Calculated properties

According to MACE-MPA-0 (machine-learned potential), Nd₂ZnTiO₆ [P4/mmm, tetragonal] (5 GPa) has a volume of 11.9 Å³ per atom.
In the lab, FeB (Pnma) shows a volume of 8.23 Å³/atom (300 K, diffraction). According to DFT-PBEsol, FeB [Cmcm, orthorhombic] has a volume of 7.8 Å³ per atom.
At the PET-MAD-S 1.6 (machine-learned potential) level, Y3Pt2Ga9 [Immm] (-0.5% biaxial strain in the (100) plane) shows a volume of 18.0 Å³ per atom.
At the PET-MAD-S 1.6 (machine-learned potential) level, In₃PAsSb [Imm2, orthorhombic] (+1.5% biaxial strain parallel to (100)) shows a volume of 30.1 Å³ per atom.
At the PBE+U level, Gd₂RuAl [P6₃cm, hexagonal] shows a volume of 22.8 Å³ per atom.
According to vdW-DF-cx, SnGe₃Se₄ [Pm, monoclinic] has a volume of 24.5 Å³ per atom.
At the SevenNet-0 (machine-learned potential) level, HfNi₂Si₂ [I4/mmm, tetragonal] shows a volume of 13.6 Å³ per atom.
According to GFN1-xTB (tight binding), ZrWSe₂S₂ [P3m1, trigonal] (remark: doubtful: it relaxed to a cell whose proportions differ from the given one's by over 8%) has a volume of 20.1 Å³ per atom.
At the optB88-vdW level, Pb₂Si₄C₃Ge₃ [P3m1, trigonal] (0.5 GPa) shows a volume of 18.7 Å³ per atom.
At the DFT-PBE level, Sn₄SSeTe₂ [P2/m, monoclinic] (-1.5% biaxial strain parallel to (001)) shows a volume of 28.8 Å³ per atom.
According to DFT-PBE, HfTi₂Si₃C₆ [P31m, trigonal] has a volume of 12.2 Å³ per atom.
According to PBE+U, Gd2IrCo2Ge5 [Ima2] has a volume of 17.3 Å³ per atom.
At the DFT-PBE level, CuFeP [P6̄2m, hexagonal] shows a volume of 12.0 Å³ per atom.
According to DFT-PBEsol, Pd₆Si₂Ge [P6̄2c, hexagonal] has a volume of 14.1 Å³ per atom.
Experimentally, unstrained NbNi3 (Pmmn) has a volume of 12.44 Å³/atom (diffraction). At the PET-MAD-S 1.6 (machine-learned potential) level, delta-NbNi₃ (+2.4% biaxial strain parallel to (010)) shows a volume of 12.4 Å³ per atom.
According to DFT-PBE, MnRu₃Si₃ [Pnma, orthorhombic] has a volume of 12.7 Å³ per atom.